{"compound": "CsRbPb2Sn2O7", "space_group": "P3, No. 143", "method": "HSE06@PBE", "computed lowest direct bandgap [eV]": 4.056}
{"compound": "ordered BeTe0.75Se0.25", "space_group": "P-43m, No. 215", "method": "PBEsol", "computed lowest direct bandgap [eV]": 1.809}
{"compound": "Cd2AsI", "space_group": "R3m, No. 160", "method": "HSE03", "computed lowest direct bandgap [eV]": 0.356}
{"compound": "defect chalcopyrite cadmium gallium selenide", "space_group": "I-4, No. 82", "method": "GLLB-SC", "computed lowest direct bandgap [eV]": 2.551, "experiment": "smallest direct gap = 2.5 eV (photoconductivity)"}
{"compound": "Sn2Pb2SeTe3", "space_group": "Pm, No. 6", "method": "HSE06@PBE", "computed lowest direct bandgap [eV]": 0.756}
{"compound": "rock-salt rubidium chloride", "method": "LDA", "computed lowest direct bandgap [eV]": 4.600, "experiment": "band gap = 8.29 eV"}
{"compound": "ScPb2NbO6 (scandium lead niobium oxide)", "space_group": "Amm2, No. 38", "system": "(001)-plane biaxial strain: -0.5%", "method": "HSEsol", "computed lowest direct bandgap [eV]": 3.792, "experiment": "unstrained ScPb2NbO6 (alloy, Pm-3m): band gap = 3.2 eV (optical absorption edge)"}
{"compound": "Cu2InGaO4 (copper indium gallium oxide)", "space_group": "P-3m1, No. 164", "method": "HSE06", "computed lowest direct bandgap [eV]": 2.394}